DFT results

With DFT (PBEsol), we obtain for LiInCl4 (R-3m) (remark: without LO-TO splitting) an ω_max(Γ) of 335 cm^-1.

Calculations on Mo2Se3Te (P3m1) (+0.8% biaxial strain parallel to (0001)) with PBE+D3(BJ) (remark: without LO-TO splitting) yield an ω_max(Γ) of 340 cm^-1.

With SevenNet-0 (machine-learned potential), we obtain for Pb2ZrTaO6 (P4/mmm) (remark: without LO-TO splitting) an ω_max(Γ) of 603 cm^-1.

Calculations on Cd2SeTe (P3m1) with bond-order (force field) (remark: without LO-TO splitting) yield an ω_max(Γ) of 215 cm^-1.

With PET-OMat-S (machine-learned potential), we obtain for WMoCo5Ir (Amm2) (remark: without LO-TO splitting) an ω_max(Γ) of 277 cm^-1.

Calculations on Co3Pt3Al2 (Fmmm) with MACE-MPA-0 (machine-learned potential) (remark: without LO-TO splitting) yield an ω_max(Γ) of 296 cm^-1.

Calculations on Au3Se2 (P-421m) with PET-OMat-S (machine-learned potential) (remark: without LO-TO splitting) yield an ω_max(Γ) of 168 cm^-1.

Calculations on magnesium orthogermanate (Mg2GeO4) (P-3m1) (+1% (0001) biaxial strain, out-of-plane dimension fixed) with DFT (PBE) (remark: without LO-TO splitting) yield an ω_max(Γ) of 739 cm^-1. Experimentally, unstrained Mg2GeO4 (Fd-3m) has a highest zone-centre phonon of 777 cm⁻¹ (powder, Raman).